First-principles data

According to DFT-PBE, Al₉Ni₃Tb (R32, no. 155) has a volume of 16.2 Å3/atom. At the DFT-PBE level, V₂HfO₆ (C222, no. 21) (no spin) shows a volume of 20.6 Å3/atom. At the GFN1-xTB (tight binding) level, MoSi7C8 (R3m) (at 2 GPa) shows a volume of 11.5 Å3/atom. According to DFT-PBE, chalcopyrite AgInSe2 (I-42d) (at 6 GPa) has a volume of 26.0 Å3/atom. In the lab, AgInSe2 (I-42d) at ambient pressure shows a volume of 27.00 Å³/atom (diffraction). According to PBE+D3(BJ), ReMoS₃Se (P-6m2, no. 187) (+1% biaxial strain in the (0001) plane) has a volume of 17.8 Å3/atom. According to DFT-PBE, Ti₂SnBa₃O₉ (P4/mmm, no. 123) (at 4 GPa) has a volume of 13.2 Å3/atom. At the DFT-r2SCAN level, TaNbP2 (Imm2) (-1% uniaxial strain along [100]) shows a volume of 15.8 Å3/atom. At the rigid-ion Morse (force field) level, karrooite (MgTi2O5) (Cmcm) (at 9 GPa) shows a volume of 11.1 Å3/atom. Measurements on MgTi2O5 (Cmcm) at ambient pressure find a volume of 11.37 Å³/atom (diffraction). According to CHGNet 0.3.0 (machine-learned potential), antifluorite lithium telluride (at 4 GPa) has a volume of 20.5 Å3/atom. Experimentally, Li2Te (Fm-3m) at ambient pressure has a volume of 22.93 Å³/atom (diffraction). According to PET-OMat-S (machine-learned potential), Mg₂AsBr (R3m, no. 160) (at 2 GPa) has a volume of 27.6 Å3/atom. According to DFT (LDA), CdI2-type magnesium bromide (P-3m1, no. 164) has a volume of 25.2 Å3/atom. At the DFT-PBEsol level, Cs₂ClBr (P4/mmm, no. 123) shows a volume of 36.0 Å3/atom. According to PET-OMat-S (machine-learned potential), L10 ZnPt (P4/mmm, no. 123) (-1% biaxial strain in the (001) plane) has a volume of 14.5 Å3/atom. Measurements on unstrained ZnPt (P4/mmm) find a volume of 14.40 Å³/atom (diffraction). According to PET-OMAD-S (machine-learned potential), AuPt (R-3m, no. 166) (+0.8% biaxial strain in the (0001) plane) has a volume of 16.0 Å3/atom. At the EAM (force field) level, AlTi₃Cu₄ (Im-3m, no. 229) shows a volume of 14.6 Å3/atom. At the r2SCAN+D3(BJ) level, ZrSSe (P6₃mc, no. 186) shows a volume of 24.4 Å3/atom. At the RPBE level, niobium arsenide (I4₁md, no. 109) shows a volume of 18.1 Å3/atom. In the lab, it shows a volume of 17.39 Å³/atom (diffraction). According to DFT-r2SCAN, NiCo₂RuSi₈ (P4/mmm, no. 123) (at 8 GPa) has a volume of 12.7 Å3/atom. According to PET-OMat-S (machine-learned potential), Pt₃Ta (Pmmn, no. 59) (-3% biaxial strain in the (001) plane) has a volume of 15.4 Å3/atom. Experiment gives unstrained Pt3Ta (Pmmn) a volume of 15.39 Å³/atom (diffraction). At the rVV10 level, In₃B₄P₇ (Cm, no. 8) (at 2 GPa) shows a volume of 20.0 Å3/atom. According to WC, Al₂CaSi₂ (P-3m1, no. 164) has a volume of 20.8 Å3/atom. In the lab, it shows a volume of 21.11 Å³/atom (diffraction). At the MACE-MPA-0 (machine-learned potential) level, NiPdSi₂ (Pmn2₁, no. 31) (+1% uniaxial strain along [001]) shows a volume of 13.5 Å3/atom. At the DFT-PBE level, NbTaSc₂Se₆ (R3, no. 146) (at 2 GPa) shows a volume of 21.9 Å3/atom. At the DFT (LDA) level, Al (Fm-3m) shows a volume of 15.8 Å3/atom. As measured, it has a volume of 16.41 Å³/atom (diffraction).